| Formula | Symmetry | System | Theory | Remark | Result | experiment |
|---|---|---|---|---|---|---|
| Ru2IrNi | P-6m2 | - | PBEsol | without LO-TO splitting | highest Γ-point phonon frequency 264 cm⁻¹ | - |
| Be4La2YScO10 | P1 | -3% uniaxial strain along [001], other dimensions held | PBEsol | - | theoretical bandgap 4.2 eV | - |
| Sr-Tl compound SrTl | Pm-3m | +2.4% biaxial strain parallel to (001) | PW91 | - | DOS near E<sub>F</sub> (about ±0.2 eV) 0.603 states/eV per atom; Fermi velocity averaged over the Fermi surface 7.568 10⁵ m/s; mean in-plane stress σ<sub>∥</sub> (positive = tensile) 1.014 GPa | - |
| strontium titanium oxide (SrTiO<sub>3</sub>) | P4mm | - | PBEsol | without LO-TO splitting | highest Γ-point phonon frequency 546 cm⁻¹ | SrTiO3 (cubic perovskite, Pm-3m): highest zone-centre phonon = 546.1 cm⁻¹ (single crystal, 300 K, FTIR reflectivity) |
| calcium cadmium fluoride (CaCdF<sub>4</sub>) | P4/mmm | -0.8% biaxial strain parallel to (100) | MS2 | - | conduction-band effective mass 0.50 m_0 | - |
| Bi-Sn compound BiSn | Fm-3m | - | RPBE | - | theoretical bandgap 0.0 eV | - |
| WMo2N3 | P-3m1 | - | r2SCAN | - | DOS near E<sub>F</sub> (about ±0.4 eV) 0.448 states/eV per atom; energy relative to the ordered P-6m2 structure -2.525 meV atom⁻¹ | - |
| Sr-Ca-Mg-Pb compound SrCa<sub>2</sub>MgPb<sub>2</sub> | Pmn2<sub>1</sub> | - | r2SCAN | doubtful: it includes the strain energy of another functional's geometry | formation energy -0.5 eV/atom | - |
| cesium rubidium iodide (CsRbI<sub>8</sub>) | Pc | - | LDA | - | cell volume per atom 42 Å³ per atom | - |
| Ni-Ag-Cu-In compound Ni<sub>3</sub>AgCuIn | P3m1 | - | PBEsol | - | DOS near E<sub>F</sub> (about ±0.2 eV) 0.533 states/eV per atom | - |
| titanium oxide (Ti<sub>2</sub>O<sub>3</sub>) | R-3m | at 3 gigapascals | GFN1-xTB (tight binding) | doubtful: it relaxed to a cell whose proportions differ from the given one's by over 8% | cell volume per atom 18 Å³ per atom | Ti2O3 (R-3c) at ambient pressure: volume = 10.53 Å³/atom (diffraction) |
| Zr-Ti-Fe compound ZrTiFe<sub>4</sub> | P-3m1 | - | PBE | - | formation energy -0.3 eV/atom | - |
| InSe | I4/mcm | - | r2SCAN | - | cell volume per atom 28 Å³ per atom | - |
| Hf<sub>2</sub>CB | R-3m | - | PET-OMAD-S (machine-learned potential) | - | compression modulus 199 GPa | - |
| potassium rubidium tin oxide (KRbSn<sub>2</sub>O<sub>3</sub>) | R-3m | +0.8% biaxial strain parallel to (0001) | LDA | - | ε<sub>zz</sub> (z normal to the (0001) plane) -0.192 % | - |
| In<sub>6</sub>P<sub>3</sub>As<sub>2</sub>Sb | P-4m2 | - | PET-OMAD-S (machine-learned potential) | - | single-crystal elastic constant C44 33.88 GPa; Poisson's ratio ν<sub>H</sub> in the Hill approximation 0.301; empirical-model Hv 3.823 GPa; v<sub>L</sub> (polycrystal) 4.110 km/s; polycrystalline transverse sound velocity 2.195 km/s; Debye temperature derived from elastic moduli 241.1 K | - |
| Ti4CN3 | P4/mmm | +2% uniaxial strain along [001], other dimensions held | GFN1-xTB (tight binding) | - | strain energy per atom 5.017 meV atom⁻¹; σ<sub>uniaxial</sub> (tensile > 0) 7.414 GPa | - |
| cadmium zinc chloride (CdZnCl<sub>4</sub>) | - | ultrathin sheet | LDA (VWN)+SOC | - | theoretical bandgap 3.7 eV | - |
| CoNiGeSi | P2<sub>1</sub> | +1.6% biaxial strain parallel to (001) | rVV10 | - | DOS near E<sub>F</sub> (about ±0.2 eV) 0.508 states/eV per atom | - |
| cobalt carbide (CoC) | Pnma | same cell size and shape as CoB | r2SCAN | - | magnetic moment per atom 0.1 μB per atom | - |
| V<sub>4</sub>Se<sub>3</sub>Te<sub>5</sub> | P3m1 | - | rev-vdW-DF2 | - | magnetic moment per atom 0.3 μB per atom | - |
| Sn<sub>3</sub>S<sub>4</sub>Se<sub>2</sub> | - | ultrathin sheet, +1.5% in-plane uniaxial strain perpendicular to the shortest lattice vector | PBEsol | - | ionization potential (IP) 6.1 eV | - |
| NbWSe<sub>3</sub>Te | P3m1 | - | PBE+D3(BJ) | - | DOS near E<sub>F</sub> (about ±0.2 eV) 0.679 states/eV per atom; polycrystalline shear modulus in the Voigt-Reuss-Hill approximation 26.50 GPa; VRH Young's modulus 67.43 GPa; single-crystal elastic constant C11 120.2 GPa; single-crystal elastic constant C12 52.51 GPa; single-crystal elastic constant C13 14.94 GPa | - |
| BiSbTe<sub>3</sub> | - | ultrathin sheet | r2SCAN+D4 | doubtful | EA 4.3 eV | - |